- NiPdGeSi (space group Pmc2_1), +1.2% [100] uniaxial strain: LDA lattice parameter a 3.457 angstrom, b 5.874 angstrom, length of lattice vector c 5.360 angstrom, volumetric mass density 8.112 g/cc, average nearest-neighbor distance ⟨dNN⟩ 2.335 angstrom, shortest Si–X distance (X in the first shell) 2.320 angstrom
- AgO4I (space group I-42m), +0.5% (001) biaxial strain: PBE+D3(BJ) lattice parameter a 5.246 angstrom, length of lattice vector c 7.079 angstrom, volumetric mass density 5.093 g/cc, average nearest-neighbor distance ⟨dNN⟩ 1.918 angstrom, shortest O–X distance (X in the first shell) 1.811 angstrom, d_max from O to its first coordination shell 1.811 angstrom; vs measured: unstrained AgO4I (tetragonal, I41/a): density 5.68 g/cm³
- rhombohedral antimony, -1% (0001) biaxial strain: PBEsol lattice parameter a 4.283 angstrom, length of lattice vector c 11.17 angstrom, volumetric mass density 6.834 g/cc, average nearest-neighbor distance ⟨dNN⟩ 2.920 angstrom, shortest Sb–X distance (X in the first shell) 2.920 angstrom, d_max from Sb to its first coordination shell 3.291 angstrom; vs measured: unstrained Sb (rhombohedral, R-3m): a = 4.308, c = 11.274 Å (298 K); unstrained Sb (α, R-3m): density 6.68 g/cm³
- MnVB4 (space group Pmmm), -2.4% (100) biaxial strain: PBE lattice parameter a 3.028 angstrom, b 2.932 angstrom, length of lattice vector c 5.035 angstrom, volumetric mass density 5.538 g/cc, average nearest-neighbor distance ⟨dNN⟩ 1.869 angstrom, shortest Mn–X distance (X in the first shell) 2.216 angstrom
- hafnia (space group Pca2_1), -1% [100] uniaxial strain: PBEsol lattice parameter a 5.153 angstrom, b 5.015 angstrom, length of lattice vector c 5.031 angstrom, volumetric mass density 10.75 g/cc, average nearest-neighbor distance ⟨dNN⟩ 2.055 angstrom, shortest Hf–X distance (X in the first shell) 2.027 angstrom; vs measured: unstrained HfO2 (phase not stated): density 10.01 g/cm³
- B12GeC2 (space group Cm), -1.2% [001] uniaxial strain: PBEsol lattice parameter a 8.895 angstrom, b 5.710 angstrom, length of lattice vector c 5.510 angstrom, volumetric mass density 3.145 g/cc, average nearest-neighbor distance ⟨dNN⟩ 1.650 angstrom, shortest Ge–X distance (X in the first shell) 1.942 angstrom
- TiO2-II (space group Pbcn), +2.4% biaxial strain in the (010) plane: PBEsol lattice parameter a 4.650 angstrom, b 5.371 angstrom, length of lattice vector c 5.003 angstrom, volumetric mass density 4.245 g/cc, average nearest-neighbor distance ⟨dNN⟩ 1.892 angstrom, shortest Ti–X distance (X in the first shell) 1.892 angstrom; vs measured: TiO2 (Pbcn): a = 4.531, b = 5.501, c = 4.906 Å (powder, on the paper's own axes); unstrained TiO2 (TiO2 II (α-PbO2 type), Pbcn): density 4.329 g/cm³
- tantala (space group Pmm2): PBEsol lattice parameter a 3.837 angstrom, b 7.308 angstrom, length of lattice vector c 6.193 angstrom, volumetric mass density 8.452 g/cc, average nearest-neighbor distance ⟨dNN⟩ 1.935 angstrom; vs measured: Ta2O5 (α (tetragonal)): density 8.37 g/cm³ (296 K)
- ordered In0.25Ga0.625Al0.125N (space group Cm), +1.5% (100) biaxial strain: PBEsol lattice parameter a 21.80 angstrom, b 3.299 angstrom, length of lattice vector c 5.739 angstrom, volumetric mass density 5.977 g/cc, average nearest-neighbor distance ⟨dNN⟩ 1.961 angstrom, shortest N–X distance (X in the first shell) 1.894 angstrom
- Ta3CN2 (space group C2/m), +0.5% uniaxial strain along [100]: r2SCAN lattice parameter a 10.13 angstrom, b 4.371 angstrom, length of lattice vector c 6.287 angstrom, volumetric mass density 14.78 g/cc, average nearest-neighbor distance ⟨dNN⟩ 2.178 angstrom, shortest Ta–X distance (X in the first shell) 2.154 angstrom
- HgCaP (space group P-62m): PBEsol lattice parameter a 7.429 angstrom, length of lattice vector c 4.123 angstrom, volumetric mass density 6.867 g/cc, average nearest-neighbor distance ⟨dNN⟩ 2.864 angstrom
- hcp Rh (space group P63/mmc), at 4.5 GPa: r2SCAN lattice parameter a 2.693 angstrom, length of lattice vector c 4.335 angstrom, volumetric mass density 12.55 g/cc, average nearest-neighbor distance ⟨dNN⟩ 2.667 angstrom; vs measured: Rh (fcc, Fm-3m) at ambient pressure: density 12.4 g/cm³ (298 K)
- TaW3S8 (space group Pmm2), at 8 GPa: r2SCAN+D3(BJ) lattice parameter a 3.148 angstrom, b 11.50 angstrom, length of lattice vector c 5.458 angstrom, volumetric mass density 8.314 g/cc, average nearest-neighbor distance ⟨dNN⟩ 2.390 angstrom, shortest S–X distance (X in the first shell) 2.387 angstrom
- Ti3Sr4O10 (space group I4/mmm): PBE lattice parameter a 3.935 angstrom, length of lattice vector c 28.33 angstrom, volumetric mass density 4.951 g/cc, average nearest-neighbor distance ⟨dNN⟩ 2.121 angstrom; vs measured: a = 3.9, c = 28.1 Å (Ruddlesden-Popper)
- Sn2CGe (space group R3m), +1% [1-100] uniaxial strain: PBEsol lattice parameter a 3.924 angstrom, length of lattice vector c 19.81 angstrom, volumetric mass density 6.114 g/cc, average nearest-neighbor distance ⟨dNN⟩ 2.316 angstrom, shortest Sn–X distance (X in the first shell) 2.196 angstrom, d_max from Sn to its first coordination shell 2.347 angstrom
- Zn4S2SeTe (space group P3m1), P3m1 order with 20% unlike pairs: PBEsol lattice parameter a 3.957 angstrom, length of lattice vector c 13.01 angstrom, volumetric mass density 5.010 g/cc, average nearest-neighbor distance ⟨dNN⟩ 2.383 angstrom